K2AuH5 (I4mm) | DFT-PBEsol | bulk elastic modulus: 15 GPa
NaGaTe2 (I-42d) | SOGGA (remark: doubtful: it relaxed to a cell whose proportions differ from the given one's by over 8%) | cell volume per atom: 32.2 Å³ per atom
In2S2Se (Imm2) | HLE16 (remark: doubtful) | orientationally averaged effective hole mass (harmonic average): 1.554 m0
Cu2SnCl6 (R-3) | HSE06+D3 | a-axis lattice constant: 6.405 Å | unit-cell parameter c: 18.34 Å | theoretical density: 3.507 g cm⁻³ | mean NN distance: 2.279 Å
TlInTeS4 (I-4) | PET-OMAD-S (machine-learned potential) | S-wave velocity of the polycrystalline material: 1.500 km/s | Debye temperature ΘD from the average sound velocity: 166.9 K
Sr2BiSbO6 (R-3), under an applied pressure of 2 GPa | HISS | calculated direct band gap: 4.758 eV
MnFeNiGa (F-43m), under an applied pressure of 5 GPa | DFT (LDA) | electronic DOS in a window of about ±0.2 eV centered on the Fermi energy: 0.742 states/eV per atom | Fermi-surface average of vF: 1.460 10⁵ m/s | DOS spin polarization near EF: 73.63 % | largest on-site spin moment: 2.615 μ_B
ordered BaSe0.75Te0.25 (I4/mmm) | DFT-r2SCAN | minimum optical phonon frequency ω_min at the Γ point (imaginary modes negative): 49.37 cm-1 | average electronic part of the relative permittivity: 4.908 | long-wavelength refractive index n∞ averaged over polarisation directions: 2.215 | birefringence n∥ − n⊥ relative to the optic axis: 0.000
Sn2GeSi (Pmm2), -0.75% biaxial strain in the (001) plane | DFT-HSE06 | cell volume per atom: 27.5 Å³ per atom
Lu2Si2O7 (C2/m) | DFT-HSE06 | calculated direct band gap: 6.507 eV [observed: optical gap = 7.15 eV (10 K, exciton peak in synchrotron VUV luminescence excitation)]
AuCu (C2/m) | DFT (LDA) | calculated band gap: 0.00 eV
PbHg2MgTe4 (I-4), lattice parameters set to CdHg2MgTe4 values | DFT-HSE06 | mean NN distance: 2.784 Å | ⟨d⟩ from the Pb site to its 4 NNs: 3.051 Å
KAu2P2 (I4/mmm) | HISS | calculated band gap: 0.00 eV
Ru2Ir (P-6m2) | rSCAN (remark: doubtful: it includes the strain energy of another functional's geometry) | heat of formation: -0.03 eV atom⁻¹
ordered In0.8Ga0.2Sb (I-4) | DFT-r2SCAN | heat of formation: -0.24 eV atom⁻¹
CsCuSe (Cmcm) | MACE-MPA-0 (machine-learned potential) | minimum optical phonon frequency ω_min at the Γ point (imaginary modes negative): 30.89 cm-1
Zr3MoCN3 (Amm2) | DFT-PBEsol | cell volume per atom: 11.5 Å³ per atom
WTaNbAl9 (Fmm2) | DFT-PBEsol | electronic DOS in a window of about ±0.4 eV centered on the Fermi energy: 0.337 states/eV per atom | VRH shear modulus G: 100.1 GPa | VRH Young's modulus: 243.1 GPa | Poisson's ratio (Hill): 0.214 | aggregate compressional wave velocity VP: 6.601 km/s | S-wave velocity of the polycrystalline material: 3.979 km/s
TaCu2 (I4/mmm) | DFT-PBEsol | bulk elastic modulus: 184 GPa
HfZr2Rh6Ga3 (Immm), under an applied pressure of 5 GPa | DFT-PBEsol | electronic DOS in a window of about ±0.4 eV centered on the Fermi energy: 0.297 states/eV per atom
V4Ni (C2/m), (001) plane strained biaxially by -3% | PET-OMat-S (machine-learned potential) (remark: without LO-TO splitting) | highest optical phonon frequency at Γ: 308 cm-1
SrMnAs (P4/nmm) | BEEF-vdW (remark: not the ground state) | heat of formation: -0.54 eV atom⁻¹
ordered Hg0.25Zn0.75Te (P-43m) | PET-OMAD-S (machine-learned potential) | minimum optical phonon frequency ω_min at the Γ point (imaginary modes negative): 31.67 cm-1
Hf2PtNiGe2 (P-4m2) | DFT-PBEsol (remark: doubtful) | static dielectric constant: 22.2